HISS gives CoCu8 [I4/mmm, no. 139] (same cell size and shape as CoNi8) an electronic density of states near the Fermi level (within about 0.2 eV) of 0.218 states/eV per atom, a spin polarisation near the Fermi level of -3.04 % and a maximum site-projected spin moment of 1.951 Bohr magnetons.
r²SCAN+SOC gives Zr3Ti3Si2P [P-62m, no. 189] an electronic density of states near the Fermi level (within about 0.2 eV) of 0.352 states/eV per atom.
HISS gives Zn2ZrN2 [P-3m1, no. 164] (same cell size and shape as Mg2ZrN2) an electronic density of states near the Fermi level (within about 0.2 eV) of 0.079 states/eV per atom.
BEEF-vdW predicts that InZr6Al [P4/mmm, no. 123] has an electronic density of states near the Fermi level (within about 0.2 eV) of 0.836 states/eV per atom.
WC predicts that Nb3Zn [Pm-3m, no. 221] has an electronic density of states near the Fermi level (within about 0.2 eV) of 1.261 states/eV per atom.
r2SCAN gives LaAuZnGa2 [I-4m2, no. 119] an electronic density of states near the Fermi level (within about 0.2 eV) of 0.351 states/eV per atom.
LDA predicts that Zr2SiP3 [P-4m2, no. 115] has an electronic density of states near the Fermi level (within about 0.2 eV) of 0.266 states/eV per atom.
PBEsol gives Ti3NbZn2 [P4/mmm, no. 123] an electronic density of states near the Fermi level (within about 0.2 eV) of 1.042 states/eV per atom, a G_Hill of 38.47 GPa, a polycrystalline Young's modulus (Hill) of 104.7 GPa, an elastic tensor component C11 of 151.1 GPa, an elastic tensor component C12 of 132.6 GPa and an elastic tensor component C13 of 105.3 GPa.
r2SCAN gives TiTaNbIr [F-43m, no. 216] an electronic density of states near the Fermi level (within about 0.2 eV) of 0.762 states/eV per atom, a mean Fermi speed of 3.619 10⁵ m/s, a direction-averaged Drude plasma frequency of 4.997 eV and a ⟨ρλ⟩ (orientational average) of 9.820 10⁻¹⁶ Ω m².
PBEsol predicts that Ni2PdS4 [Cmmm] has an electronic density of states near the Fermi level (within about 0.2 eV) of 0.559 states/eV per atom.
HSE06 gives CuPt4Al5 [P4/m] an electronic density of states near the Fermi level (within about 0.2 eV) of 0.266 states/eV per atom.
r2SCAN gives Co2N [Pnnm, no. 58] (biaxially strained by +1.6% in the (001) plane) an electronic density of states near the Fermi level (within about 0.2 eV) of 0.803 states/eV per atom, an elastic strain energy of 5.753 meV/atom and an average in-plane normal stress (+ tensile, − compressive) of 6.360 GPa.
mBEEF predicts that Nb4VC2N3 [P-6m2, no. 187] has an electronic density of states near the Fermi level (within about 0.2 eV) of 0.479 states/eV per atom.
r2SCAN gives ScMo2Si2 [P4/mbm, no. 127] an electronic density of states near the Fermi level (within about 0.2 eV) of 0.679 states/eV per atom.
LDA+SOC gives L12 Fe3Ge an electronic density of states near the Fermi level (within about 0.2 eV) of 0.949 states/eV per atom, a maximum site-projected spin moment of 2.093 Bohr magnetons and a maximum on-site orbital magnetic moment (absolute value) of 0.068 Bohr magnetons. In experiments on it, the ordered moment is 2.2 μB (for Fe, magnetization and Mossbauer spectroscopy).
r2SCAN predicts that Mn2GaB6 [R-3m, no. 166] (same cell size and shape as Al2GaB6) has an electronic density of states near the Fermi level (within about 0.2 eV) of 0.351 states/eV per atom, a spin polarisation near the Fermi level of 21.15 % and a maximum site-projected spin moment of 3.558 Bohr magnetons.
PBEsol predicts that Ga2PBi [P3m1, no. 156] has an electronic density of states near the Fermi level (within about 0.2 eV) of 0.180 states/eV per atom and a mean Fermi speed of 3.697 10⁵ m/s.
r²SCAN+D3(BJ) gives LaAuSi [Pmmm, no. 47] (same cell size and shape as LaZnSi) an electronic density of states near the Fermi level (within about 0.2 eV) of 0.481 states/eV per atom.
LDA gives Ag4SnSb [P4/mmm, no. 123] (remark: doubtful) an electronic density of states near the Fermi level (within about 0.2 eV) of 0.313 states/eV per atom.
vdW-DF3-opt1 gives AgVO3 [R-3c, no. 167] an electronic density of states near the Fermi level (within about 0.2 eV) of 0.440 states/eV per atom.
r2SCAN predicts that Ti4ZnInO2 [P-6m2, no. 187] (biaxially strained by -1.2% in the (10-10) plane) has an electronic density of states near the Fermi level (within about 0.2 eV) of 0.648 states/eV per atom, an elastic strain energy of 3.149 meV/atom and an average in-plane normal stress (+ tensile, − compressive) of -3.223 GPa.
AM05 predicts that IrNi [Pmmn, no. 59] (same cell size and shape as IrRh) has an electronic density of states near the Fermi level (within about 0.2 eV) of 1.510 states/eV per atom and a mean Fermi speed of 2.422 10⁵ m/s.
PBEsol gives Hf2AgNi [Amm2] an electronic density of states near the Fermi level (within about 0.2 eV) of 1.036 states/eV per atom, a mean Fermi speed of 2.386 10⁵ m/s, a G_Hill of 31.81 GPa, a polycrystalline Young's modulus (Hill) of 88.78 GPa, a direction-averaged Drude plasma frequency of 3.452 eV and a ⟨ρλ⟩ (orientational average) of 11.62 10⁻¹⁶ Ω m².
TASK predicts that Sn5Pb3Si2 [Cm, no. 8] (same cell size and shape as Sn5Ge3Si2) has an electronic density of states near the Fermi level (within about 0.2 eV) of 0.027 states/eV per atom.